ZrSiC2 (P63mc) by PET-OMat-S (machine-learned potential) → heat of formation -0.01 eV/atom
Hg3ZnS3Se (Pm) by PET-MAD-S 1.6+D3(BJ) (machine-learned potential) → bulk modulus K 59 GPa
ordered ZnSe0.6Te0.4 (Imm2), uniaxially strained by -1% along [001] by PBE+D3(BJ) → hole conductivity effective mass (directional harmonic mean) 0.401 mₑ, energy difference ΔE with respect to the unstrained lattice -0.605 meV/atom, σ_uniaxial (tensile > 0) -0.470 GPa
NaGa4 (I4/mmm) by LDA (VWN) → electronic DOS in a window of about ±0.2 eV centered on the Fermi energy 0.265 states/eV per atom
ordered Zr0.5Ti0.5H (Pmmm), uniaxially strained by +2% along [010] by SevenNet-0 (machine-learned potential) → energy difference ΔE with respect to the unstrained lattice 1.419 meV/atom, σ_uniaxial (tensile > 0) 1.861 GPa
LiGa (Fd-3m), on the lattice of LiAl by MACE-MPA-0 (machine-learned potential) (remark: without LO-TO splitting) → highest optical phonon frequency at Γ 320 cm^-1
ordered Sc0.75In0.25N (C2/m), ε_biax = +2% in the (001) plane by GGA-PBEsol → lattice parameter along the a axis 10.76 Å, length of lattice vector b 3.267 Å, unit-cell edge length c 5.470 Å, ρ 5.369 g/cm^3, mean nearest-neighbour distance 2.214 Å, smallest first-neighbour distance of indium 2.285 Å
Pt4Ni4Ge3V5 (Pm) by MACE-MPA-0 (machine-learned potential) → minimum optical phonon frequency ω_min at the Γ point (imaginary modes negative) 47.26 cm^-1
Cd3Be3SSe5 (P3m1) by HSEsol → calculated direct gap Eg,dir 1.756 eV
calcium nitride chloride (P-3m1) by GGA-PBE → volume per atom 19.6 Å³ per atom
MnP-type nickel monogermanide, ε_biax = -3% in the (010) plane by GGA-PBE → lattice parameter along the a axis 5.232 Å, length of lattice vector b 3.620 Å, unit-cell edge length c 5.666 Å, ρ 8.129 g/cm^3, mean nearest-neighbour distance 2.341 Å, smallest first-neighbour distance of nickel 2.341 Å [experiment: NiGe (Pnma): a = 5.381, b = 3.428, c = 5.811 Å (on the paper's own axes)]
InGa2Al3N6 (Cm), +3% uniaxial deformation along [100], cell otherwise fixed by GGA-PBEsol → CBM effective mass 0.22 mₑ
KScBr4 (Cmmm) by r²SCAN (remark: doubtful) → CBM effective mass 1.87 mₑ
Mn2CuZn (P4/mmm), using the Mn2AuZn cell parameters by GGA-PBEsol → mean nearest-neighbour distance 2.633 Å, Cu-site bond length averaged over the 14 nearest neighbours 2.805 Å
Pt2Pd3RuSi3 (Pm), -2.25% uniaxial strain along [100] by GGA-PBE → calculated energy gap 0.00 eV
B1 indium mononitride, using the HfN cell parameters by RPBE (remark: without LO-TO splitting) → highest optical phonon frequency at Γ 356 cm^-1 [experiment: InN (F-43m): highest zone-centre phonon 457 cm⁻¹ (film, Raman scattering)]
alpha-palladous chloride, using the CrCl2 cell parameters by GGA-PBEsol (remark: doubtful) → electronic DOS in a window of about ±0.4 eV centered on the Fermi energy 0.320 states/eV per atom
ordered In0.5Ga0.5As (P3m1) by GGA-PBEsol (remark: doubtful) → G_Hill 30.67 GPa, Young's modulus (Voigt–Reuss–Hill average) 78.68 GPa, elastic stiffness constant C11 101.4 GPa, elastic stiffness constant C12 44.29 GPa, elastic stiffness constant C13 30.50 GPa, elastic stiffness constant C33 129.9 GPa
β-chromium heminitride (P-31m), +1.5% biaxial strain in (0001), no Poisson relaxation by PW91 → electronic DOS in a window of about ±0.2 eV centered on the Fermi energy 1.044 states/eV per atom
ordered Ga0.75Al0.25Te0.125Se0.875 (P3m1), ε_biax = +1% in the (10-10) plane by r2SCAN+D3(BJ) → unit-cell edge length c 32.80 Å, ρ 4.655 g/cm^3, mean nearest-neighbour distance 2.463 Å, smallest first-neighbour distance of aluminum 2.450 Å, distance from Al to its farthest first-shell neighbor 2.485 Å, strain along the (10-10) plane normal -0.343 %
SiPb (P63/mmc) by GGA-PBEsol (remark: doubtful: it includes the strain energy of another functional's geometry) → heat of formation 0.53 eV/atom
ordered Sc0.8In0.2N (R-3m), ε_biax = -2% in the (0001) plane by LDA → volume per atom 10.9 Å³ per atom
AlBP2 (P-4m2) by GGA-PBEsol (remark: doubtful) → mean high-frequency relative permittivity 10.29, orientationally averaged refractive index in the long-wavelength limit 3.207
HfSSe, nanosheet, in-plane εxx = εyy = +1% by HSE06@PBE → calculated direct gap Eg,dir 1.854 eV